{"compound": "fluorite-type BaCl2 (110) surface", "system": "terminated by a half layer of BaCl2 over BaCl2, from the bulk band edges", "method": "r2SCAN+rVV10", "VBM depth below vacuum [eV]": 7.0}
{"compound": "CaZn2P2 (10-12) surface", "space_group": "P-3m1", "system": "terminated by P over Zn, from the bulk band edges", "method": "DFT-HSE06", "VBM depth below vacuum [eV]": 4.7, "observed": "CaZn2P2 (P-3m1): ionisation energy 5 eV (powder, photoelectron yield spectroscopy)"}
{"compound": "Sr3Ga3TaSi2O14 (10-10) surface", "space_group": "P321", "system": "terminated by O over Sr, from the bulk band edges", "method": "DFT-HSE06", "VBM depth below vacuum [eV]": 8.1}
{"compound": "K2PaF7 (10-1) surface", "space_group": "C2/c", "system": "terminated by F over K, from the bulk band edges", "method": "DFT-r2SCAN", "VBM depth below vacuum [eV]": 8.3}
{"compound": "Sr2GaNbO6 (001) surface", "space_group": "I4/m", "system": "terminated by Sr2O2 over GaNbO4, from the bulk band edges", "method": "DFT-HSE06", "VBM depth below vacuum [eV]": 5.0}
{"compound": "La2SnO5 (101) surface", "space_group": "Pnma", "system": "terminated by SnO2 over LaO2, from the bulk band edges", "method": "DFT-HSE06", "VBM depth below vacuum [eV]": 6.5}
{"compound": "In2AlAs3", "space_group": "I-4m2", "system": "(100) surface, ending in In2AlAs3 over In2AlAs3, from the bulk band edges", "method": "DFT-HSE06", "VBM depth below vacuum [eV]": 5.3}
{"compound": "CsUVO6 (001) surface", "space_group": "P2_1/c", "system": "terminated by O over V, from the bulk band edges", "method": "DFT-r2SCAN", "VBM depth below vacuum [eV]": 7.1}